Computed values

Within Boltzmann transport with scattering in proportion to the density of states (r²SCAN's bands fitted to HSE06's, with spin-orbit coupling), orthorhombic BiMg3Sb5 (I212121, orthorhombic) (temperature: 900, bands: hse06) is found to have a Seebeck coefficient without doping at 900 K, with scattering in proportion to the density of states of -415 μV/K.
Within phonons alone in r²SCAN, at 300 K, monoclinic AlAg11Ca (C2/m, monoclinic) is found to have a mean free path of electrons at 300 K of 14.6 nm.
Within r²SCAN+U, monoclinic V2FeO6 (P21/c, monoclinic) (remark: the magnetic order is undecided) is found to have a largest atomic moment of 3.45 μB, a magnetisation of 0.00 T and a lead of parallel spins over the best other order of 0.0 meV per magnetic atom.
A (111)-oriented surface of cubic Ga4Rb4Ge19 (P-43n, cubic) was studied in r2SCAN (remark: may be polar), where its surface energy equals 0.83 J/m².
Within r2SCAN, the (20-21) surface of CaAl3 (P63/mmc) is found to have a surface energy of 0.92 J/m².
Within r2SCAN, tetragonal calcium metatantalate (P42/mnm, tetragonal) is found to have a formation energy of -3.22 eV per atom.
A (103)-oriented surface of chalcopyrite ZnGeSb2 was studied in r²SCAN+rVV10 (remark: may be polar), where its surface energy equals 0.78 J/m².
Within TASK, NaLi5Zn3Se3S3 (P31m) is found to have a calculated excess of the least direct gap over the band gap in TASK of 0.00 eV.
Co2BeB2 (P4/mbm) was studied in r2SCAN (remark: the magnetic order is undecided), where its net magnetic moment equals 0.36 μB per atom.
Within Boltzmann equation in r²SCAN, with Pd's mass set to 195.1, Zr2PdPtSn2 (P-4m2) (temperature: 300, mass of: Pd, mass: 195.1) is found to have a share of the lattice thermal conductivity that is tunnelling between modes at 300 K by the Boltzmann equation in r2SCAN, with one element's mass changed of 0.58 %, a share of the heat-carrying phonons' scattering that is by four-phonon collisions at 300 K by the Boltzmann equation in r2SCAN, with one element's mass changed of 5.0 %, a free path beyond which half of the heat is carried at 300 K by the Boltzmann equation in r2SCAN, with one element's mass changed of 61.3 nm, a lattice thermal conductivity along a at 300 K by the Boltzmann equation in r2SCAN, with one element's mass changed of 14.37 W/(m K), a lattice thermal conductivity along b at 300 K by the Boltzmann equation in r2SCAN, with one element's mass changed of 14.37 W/(m K) and a lattice thermal conductivity along c at 300 K by the Boltzmann equation in r2SCAN, with one element's mass changed of 14.26 W/(m K).
SrCuGa3 (I4mm) (spin-orbit: if heavy) was studied in phonons alone in r²SCAN, at 300 K, where its phonon-limited resistivity at 300 K in r2SCAN, with any correction for spin-orbit coupling equals 12.41 μΩ cm and its mean free path of electrons at 300 K in r2SCAN, with any correction for spin-orbit coupling equals 10.3 nm.
Li3PS4 (Pmn21) was studied in r²SCAN+rVV10 with the gap of HSE06, with independent particles, where its film's extinction coefficient k at 193 nm equals 1.20 and its film's refractive index n at 193 nm equals 2.52.
Within r2SCAN, rhombohedral Hf2LuCaN4 (R-3m, rhombohedral) is found to have a net magnetic moment of 0.00 μB per atom.
Within HSE06, hexagonal Ba3AsN (P63/mmc, hexagonal) is found to have a calculated band gap of 1.46 eV.
Within r2SCAN, In2AsTe (R-3m) is found to have a density of 6.86 g/cm³, an energy above competing phases of 122 meV/atom, a cohesive energy of 2.80 eV/atom and a states at Fermi level of 0.20 per eV per atom.
Within HSE06, monoclinic HgTe6 (C2, monoclinic) is found to have a calculated least direct gap of 1.24 eV.
Within r²SCANh, beta-zinc molybdate is found to have a static dielectric constant of 19.2. Measurements on ZnMoO4 (P-1) find a static permittivity of 8.67 (ceramic, microwave frequency).
tetragonal GaCdAgSiP2S2 (P-421m, tetragonal) was studied in r2SCAN, where its volume equals 21.6 Å³ per atom.
Within r2SCAN, a (210)-oriented surface of cubic AuCsGe2Cl6 (Pa-3, cubic) is found to have a surface energy of 0.09 J/m².
rhombohedral Au3NiO6 (R-3m, rhombohedral) was studied in r²SCAN+U, where its bulk modulus equals 54 GPa.
hexagonal Ti2GeN (P63/mmc, hexagonal) was studied in r2SCAN, where its density equals 5.94 g/cm³, its energy above competing phases equals 24 meV/atom, its cohesive energy equals 5.81 eV/atom and its states at Fermi level equals 0.50 per eV per atom.
triclinic Re2SeS3 (P-1, triclinic) was studied in r²SCAN+rVV10, where its free path beyond which half of the heat is carried at 300 K by the Boltzmann equation in r2SCAN equals 194.0 nm, its mean lattice thermal conductivity with one isotope of each element at 300 K by the Boltzmann equation in r2SCAN equals 35.57 W/(m K) and its share of the heat-carrying phonons' scattering that is by four-phonon collisions at 300 K by the Boltzmann equation in r2SCAN equals 2.0 %.
Within HSE06, hexagonal RhCuO2 (P63/mmc, hexagonal) is found to have a lattice thermal conductivity along a at 300 K by the Boltzmann equation in HSE06 of 110.15 W/(m K), a lattice thermal conductivity along b at 300 K by the Boltzmann equation in HSE06 of 110.15 W/(m K), a lattice thermal conductivity along c at 300 K by the Boltzmann equation in HSE06 of 90.00 W/(m K), a free path beyond which half of the heat is carried at 300 K by the Boltzmann equation in HSE06 of 162.3 nm, a mean lattice thermal conductivity with one isotope of each element at 300 K by the Boltzmann equation in HSE06 of 108.81 W/(m K) and a share of the heat-carrying phonons' scattering that is by four-phonon collisions at 300 K by the Boltzmann equation in HSE06 of 7.0 %.
tetragonal GaYPr6 (P4/mmm, tetragonal) was studied in r2SCAN (remark: 4f moments left out), where its net magnetic moment equals 0.00 μB per atom.
Within r2SCAN, orthorhombic Co2CaSrN2 (Pmmm, orthorhombic) is found to have a net magnetic moment of 0.00 μB per atom.
Within r2SCAN, a (110)-oriented surface of tetragonal Sc2BC2 (I4/mmm, tetragonal) is found to have a work function of 3.22 eV.
Within r2SCAN, rhombohedral Pa3AgN4Se2 (R3m, rhombohedral) is found to have a bulk modulus of 124 GPa.
Within Boltzmann equation in r²SCAN, orthorhombic TiAlScO5 (Pnma, orthorhombic) (temperature: 300) is found to have a mean lattice thermal conductivity in r2SCAN at 300 K of 9.1 W/(m K), a lattice thermal conductivity in its worst direction at 300 K by the Boltzmann equation in r2SCAN of 8.69 W/(m K), a ratio of the best direction's lattice thermal conductivity to the worst's at 300 K by the Boltzmann equation in r2SCAN of 1.11, a mean width of the phonons, as a share of their frequency, at 300 K by the Boltzmann equation in r2SCAN of 2.30 % and a share of the lattice thermal conductivity that is tunnelling between modes at 300 K by the Boltzmann equation in r2SCAN of 10.00 %.
Within r²SCAN, harmonic, tetragonal ZnBi2O6 (P42/mnm, tetragonal) is found to have a lowest optical phonon at Γ (negative if imaginary) by r2SCAN of 64 cm⁻¹, a highest phonon at Γ without the LO shift by r2SCAN of 664 cm⁻¹, a lowest phonon among the waves that double the cell (negative if imaginary) by r2SCAN of 41 cm⁻¹, a most imaginary phonon (negative, or 0 if there is none) by r2SCAN of 0 cm⁻¹, a top of the phonon spectrum by r2SCAN of 670 cm⁻¹ and a mean phonon frequency by r2SCAN of 317 cm⁻¹.
monoclinic ruthenium tetraphosphide (P21/c, monoclinic) was studied in r2SCAN, where its shear modulus equals 114 GPa and its Young's modulus equals 276 GPa.
orthorhombic BeGeN2 (Pmc21, orthorhombic) was studied in evGW0, where its calculated band gap equals 5.51 eV. When it is measured, the band gap is 4.9 eV (powder, diffuse reflectance).
Within r²SCAN+rVV10, rhombohedral YLuAsTe (R3m, rhombohedral) is found to have a volume of 25.7 Å³ per atom.